| Crystal | Symmetry | System | Theory | Average volume per atom [Å³ per atom] | measured |
|---|---|---|---|---|---|
| tetragonal ordered TiFeIrAl0.5Ga0.5 | P-4m2, No. 115 | 1/1 superlattice | PBEsol | 13.0 | - |
| orthorhombic Pd2B | Pnnm, No. 58 | - | HSE06 | 12.6 | volume = 12.47 Å³/atom (diffraction) |
| SrO2 | C2/c | - | BEEF-vdW | 15.9 | SrO2 (I4/mmm): volume = 13.76 Å³/atom (diffraction) |
| hexagonal molybdic anhydride | P6_3, No. 173 | - | LDA | 11.5 | MoO3 (Pnma): volume = 12.69 Å³/atom (diffraction) |
| YLuH2ClI3 | P3m1 | 1 + 1 superlattice | rVV10 | 24.5 | - |
| hexagonal VPt2Ga | P6_3/mmc, No. 194 | - | PBEsol | 15.3 | - |
| trigonal LaScPd2Ga2 | P-3m1, No. 164 | - | r2SCAN | 20.1 | - |
| monoclinic YSiGe | P2/c, No. 13 | 2/2 superlattice | HSE06 | 20.4 | - |